Calculated properties

Task: estimate the DFT (r2SCAN) result for Ga6N5 in #156.
Answer: volume 12.1 Å³/atom

Task: estimate the r²SCAN+rVV10 result for Zn2AsCl in I-42d.
Answer: volume 22.8 Å³/atom

Task: estimate the rev-vdW-DF2 result for AuBiPb3S5 in #8.
Answer: volume 26.6 Å³/atom

Q: What does DFT (r2SCAN) give for AlGaO3 in #33?
A: The volume is 9.5 Å³/atom.

Task: estimate the hybrid DFT (HSE06) result for delafossite AgInO2 in R-3m.
Answer: volume 14.8 Å³/atom
When AgInO2 (R-3m) is measured, the volume is 14.63 Å³/atom (diffraction).

Q: What does r²SCAN+rVV10 give for P4Sn2TeZn3 in #119?
A: The volume is 23.4 Å³/atom.

Q: What does DFT (r2SCAN) give for B16Os6TiV in #160?
A: The volume is 8.9 Å³/atom.

Task: estimate the r²SCAN+rVV10 result for Cs3NbTe4 in #62.
Answer: volume 45.8 Å³/atom

Task: estimate the DFT (r2SCAN) result for Bi3Ga4Sb in #121.
Answer: volume 31.2 Å³/atom

Q: What does r²SCAN+rVV10 give for Ba3Pr4P5 in P-3m1?
A: The volume is 33.8 Å³/atom.

Q: What does DFT (r2SCAN) give for AlGa12InN14 in #143?
A: The volume is 11.6 Å³/atom.

Task: estimate the hybrid DFT (HSE06) result for hollandite KO8V4.
Answer: volume 11.2 Å³/atom
As measured, it has a volume of 11.13 Å³/atom (diffraction).

Task: estimate the r²SCAN+rVV10 result for Al4Ba4Ge3Si in #25.
Answer: volume 27.6 Å³/atom

Q: What does r²SCAN+U give for FeMoO6Pb2 in #12?
A: The volume is 12.6 Å³/atom.

Task: estimate the DFT (r2SCAN) result for CaDyN2O4TaTi in #7.
Answer: volume 11.8 Å³/atom

Task: estimate the hybrid DFT (HSE06) result for Bi2S12Ta3V3 in #38.
Answer: volume 20.4 Å³/atom

Task: estimate the DFT (r2SCAN) result for N7Y8 in #225.
Answer: volume 15.8 Å³/atom

Task: estimate the hybrid DFT (HSE06) result for O8SnZr3 in #7.
Answer: volume 11.7 Å³/atom

Q: What does DFT (PBEsol) give for rubidium disilicate in #15?
A: The volume is 16.9 Å³/atom.

Task: estimate the r²SCAN+U result for Al3CoO6 in #146.
Answer: volume 8.5 Å³/atom

Q: What does DFT (r2SCAN) give for Sc4NiIr2 in R-3m?
A: The volume is 18.3 Å³/atom.

Q: What does rev-vdW-DF2 give for BaIn2Te2 in R-3m?
A: The volume is 36.7 Å³/atom.

Q: What does r²SCAN+U give for CoAlO3 in R3c (no spin)?
A: The volume is 8.5 Å³/atom.

Q: What does HSE06+D3 give for NbS4Tc in #51?
A: The volume is 17.0 Å³/atom.